{"formula": "FeUSi", "sg": "Pnma, orthorhombic", "xc": "DFT-PBE", "mean atomic volume [A^3/atom]": 15.4, "experiment": "volume 16.23 Å³/atom (diffraction)"}
{"formula": "Sb₂S₃", "sg": "P2₁/m, monoclinic", "xc": "r2SCAN+rVV10", "mean atomic volume [A^3/atom]": 27.5, "experiment": "Sb2S3 (Pnma): volume 24.25 Å³/atom (diffraction)"}
{"formula": "LaOBr", "sg": "P4/nmm", "xc": "r2SCAN+rVV10", "mean atomic volume [A^3/atom]": 21.2, "experiment": "volume 21.07 Å³/atom (diffraction)"}
{"formula": "SnCs₂I₂Cl₂", "sg": "Fmm2, orthorhombic", "xc": "HSEsol", "mean atomic volume [A^3/atom]": 41.6}
{"formula": "Ag₃La₃As₄", "sg": "R3̄m, rhombohedral", "xc": "r2SCAN+rVV10", "mean atomic volume [A^3/atom]": 24.2}
{"formula": "LaRbSe₂", "sg": "R3̄m, rhombohedral", "xc": "r2SCAN+rVV10", "mean atomic volume [A^3/atom]": 33.6, "experiment": "volume 33.60 Å³/atom (153 K, diffraction)"}
{"formula": "AlCo₄P₃", "sg": "Pmc2₁, orthorhombic", "xc": "DFT (r2SCAN)", "mean atomic volume [A^3/atom]": 11.5}
{"formula": "FeNiCs₂O₄", "sg": "P222₁, orthorhombic", "xc": "r2SCAN+U", "mean atomic volume [A^3/atom]": 18.1}
{"formula": "SrNp3As3", "sg": "R3c", "xc": "DFT-PBE", "mean atomic volume [A^3/atom]": 25.2}
{"formula": "InPt₃Eu", "sg": "R3̄m, rhombohedral", "xc": "DFT-PBE", "mean atomic volume [A^3/atom]": 20.2}
{"formula": "VO₅S", "sg": "P4/n, tetragonal", "xc": "DFT-PBE", "mean atomic volume [A^3/atom]": 14.1, "experiment": "VO5S (Pnma): volume 11.72 Å³/atom (diffraction)"}
{"formula": "Mo₁₁K₅O₃₁", "sg": "Amm2, orthorhombic", "xc": "DFT (r2SCAN)", "mean atomic volume [A^3/atom]": 12.5}
{"formula": "Bi₂CdBaLi₂", "sg": "Amm2, orthorhombic", "xc": "DFT (r2SCAN)", "mean atomic volume [A^3/atom]": 30.3}
{"formula": "Mn₆K₅Sb₄As₂", "sg": "I4/mmm, tetragonal", "xc": "DFT-PBE", "mean atomic volume [A^3/atom]": 26.8}
{"formula": "FeCs₂GeSe₄", "sg": "C2, monoclinic", "xc": "DFT (r2SCAN)", "mean atomic volume [A^3/atom]": 34.9}
{"formula": "NiCo₂Mn₃P₃", "sg": "Amm2, orthorhombic", "xc": "DFT-PBE", "mean atomic volume [A^3/atom]": 11.3}
{"formula": "Tl₂CO₃·H₂O", "sg": "Cm, monoclinic", "xc": "DFT (r2SCAN)", "mean atomic volume [A^3/atom]": 14.7}
{"formula": "TcSr₂CsO₆", "sg": "I4̄, tetragonal", "xc": "DFT (r2SCAN)", "mean atomic volume [A^3/atom]": 15.6}
{"formula": "SiHBr₃·H₂O", "sg": "P1, triclinic", "xc": "r2SCAN+D4", "mean atomic volume [A^3/atom]": 21.2}
{"formula": "LiRbO", "sg": "Pnma, orthorhombic", "xc": "DFT-PBE", "mean atomic volume [A^3/atom]": 17.8, "experiment": "volume 17.11 Å³/atom (diffraction)"}
{"formula": "Co₂ZnO₄", "sg": "I4̄, tetragonal", "xc": "r2SCAN+U", "mean atomic volume [A^3/atom]": 13.1}
{"formula": "Sr3V2W2O12", "sg": "P4/mmm", "xc": "r2SCAN+U", "mean atomic volume [A^3/atom]": 12.3}
{"formula": "NaBSe₂", "sg": "C2/m, monoclinic", "xc": "DFT (r2SCAN)", "mean atomic volume [A^3/atom]": 26.6}
{"formula": "La₃I₇", "sg": "P3̄, trigonal", "xc": "r2SCAN+rVV10", "mean atomic volume [A^3/atom]": 42.3}
{"formula": "cobaltkieserite (CoSO₄·H₂O)", "xc": "r2SCAN+U", "mean atomic volume [A^3/atom]": 9.8, "experiment": "volume 9.82 Å³/atom (diffraction)"}
{"formula": "NaCuS", "sg": "Pnma", "xc": "DFT (r2SCAN)", "mean atomic volume [A^3/atom]": 22.3}
{"formula": "CaO₄", "sg": "C2/m, monoclinic", "xc": "DFT (r2SCAN)", "mean atomic volume [A^3/atom]": 12.9}
{"formula": "Ni₂Li₂F₉", "sg": "P1, triclinic", "xc": "r2SCAN+U", "mean atomic volume [A^3/atom]": 10.2}
{"formula": "Li₂BF₅", "sg": "P4̄2m, tetragonal", "xc": "DFT-PBE", "mean atomic volume [A^3/atom]": 17.5}
{"formula": "EuRu2Ge2", "sg": "Fddd", "xc": "DFT (r2SCAN)", "mean atomic volume [A^3/atom]": 19.9}
{"formula": "TiMn₂O₂F₄", "sg": "P4₂nm, tetragonal", "xc": "r2SCAN+U", "mean atomic volume [A^3/atom]": 12.2}
{"formula": "AlCs₃Cl₆", "sg": "Fm3̄m, cubic", "xc": "r2SCAN+rVV10", "mean atomic volume [A^3/atom]": 33.3}